* rhombohedral HgSe (R-3): DFT-r2SCAN volume 34.8 Å3/atom; vs experiment: HgSe (F-43m): volume 28.15 Å³/atom (diffraction)